DFT results

At the PET-MAD-S 1.6 (machine-learned potential) level, Sr2MgWO6 (space group P4/mcc, tetragonal) shows a volume of 12.5 Å³/atom. At the MACE-MPA-0 (machine-learned potential) level, Gd2O3 (space group P-4m2) shows a volume of 16.7 Å³/atom. In experiments on Gd2O3 (Ia-3), the volume is 15.80 Å³/atom (293 K, diffraction). According to BLYP, Ti2PtNiSi2 (space group Pmn2_1, orthorhombic) ((010) biaxial strain, ε = +0.75%) has a volume of 15.0 Å³/atom. According to PBE+D3(BJ), Nb2S2TeSe (space group R3m, rhombohedral) ((0001) biaxial strain, ε = -0.75%) has a volume of 20.5 Å³/atom. At the PET-OMat-S (machine-learned potential) level, MgCdSSe (space group R3m, rhombohedral) (+1.2% axial strain in the [0001] direction) shows a volume of 26.6 Å³/atom. At the SevenNet-0 (machine-learned potential) level, FeB-type YNi shows a volume of 20.2 Å³/atom. In experiments on it, the volume is 20.34 Å³/atom (diffraction). According to PBEsol, L12 FeNi3 (space group Pm-3m, cubic) (+1% axial strain in the [111] direction) has a volume of 10.7 Å³/atom. Measurements on unstrained FeNi3 (Pm-3m) find a volume of 11.14 Å³/atom (diffraction). At the PBEsol level, In3BP4 (space group P-43m, cubic) (under an applied pressure of 1.5 GPa) shows a volume of 20.8 Å³/atom. At the PBE+U level, Ag2Cr9O19 (space group C2/m, monoclinic) shows a volume of 11.6 Å³/atom. At the r2SCAN+rVV10 level, GaN (space group P6_3/mmc, hexagonal) (under an applied pressure of 1.5 GPa) shows a volume of 14.6 Å³/atom. Experimentally, GaN (P63mc) at ambient pressure has a volume of 11.52 Å³/atom (diffraction). According to PET-OMat-S (machine-learned potential), TlMnF3 (space group Pm-3m) (+0.75% uniaxial strain along [001]) has a volume of 16.1 Å³/atom. According to PBEsol, CoNiSi4 (space group P4/mmm, tetragonal) ((001) biaxial strain, ε = +1.5%) has a volume of 12.8 Å³/atom.